Computed values

crystal & space group & system & method & remark & result & measured \\
\hline
BiVSe4 & P-6m2 & - & optB88-vdW & - & electronic DOS in a window of about ±0.2 eV centered on the Fermi energy 0.571 states/eV per atom; DOS spin polarization near E$_F$ -15.42 %; maximum site-projected spin moment 1.002 μB & - \\
MgAg$_2$ intermetallic & No. 227 & same cell size and shape as MgCu$_2$ & rVV10 & - & electronic DOS in a window of about ±0.2 eV centered on the Fermi energy 0.420 states/eV per atom & - \\
Sb2POI & P4/nmm & - & DFT (PBEsol) & doubtful & electronic DOS in a window of about ±0.2 eV centered on the Fermi energy 0.083 states/eV per atom & - \\
cobalt platinum palladium silicide CoPtPd$_2$Si$_4$ & No. 6 & - & revPBE & - & electronic DOS in a window of about ±0.2 eV centered on the Fermi energy 0.267 states/eV per atom & - \\
Ni$_2$Al$_5$ intermetallic & No. 166 & - & DFT (PBE) & - & electronic DOS in a window of about ±0.2 eV centered on the Fermi energy 0.374 states/eV per atom & - \\
1T-tantalum diselenide & - & under biaxial strain of +2% in the (0001) plane, other dimensions fixed & optB88-vdW & - & electronic DOS in a window of about ±0.2 eV centered on the Fermi energy 0.663 states/eV per atom; mean Fermi speed 4.170 10⁵ m/s; energy relative to the unstrained structure 9.140 meV atom⁻¹; avg. in-plane stress (+ = tension) 2.928 GPa & - \\
ordered Sn$_{0.6}$Ge$_{0.4}$ & No. 166 & - & LDA (VWN) & - & electronic DOS in a window of about ±0.2 eV centered on the Fermi energy 0.542 states/eV per atom & - \\
crednerite MnCuO$_2$ & - & [001]–[010] shear strain: +1.8% & DFT (PBE) & not the ground state & electronic DOS in a window of about ±0.2 eV centered on the Fermi energy 0.076 states/eV per atom; DOS spin polarization near E$_F$ 99.46 %; maximum site-projected spin moment 3.724 μB; energy relative to the unstrained structure 0.267 meV atom⁻¹; shear stress 0.389 GPa & MnCuO2 (C2/m): ordered moment = 3.03 μB (for Mn, roughly, at 4 K, by neutron diffraction, on a powder) \\